Calculated properties

Sn2S3Se in Cm, +1.5% biaxial strain in the (100) plane by HSE06@PBE -> theoretical band gap 1.57 eV
Ni4MgK2Ge3 in I4/mmm, No. 139 by GGA-PBE -> E_form -0.18 eV/atom
magnesium sulphide in P3m1, No. 156 by r²SCAN -> V/N 22.7 A^3/atom [observed: MgS (Fm-3m): volume = 17.61 Å³/atom (diffraction)]
GeSi2O6 in C222, No. 21, -0.5% uniaxial strain along [100] by GGA-PBEsol -> V/N 14.6 A^3/atom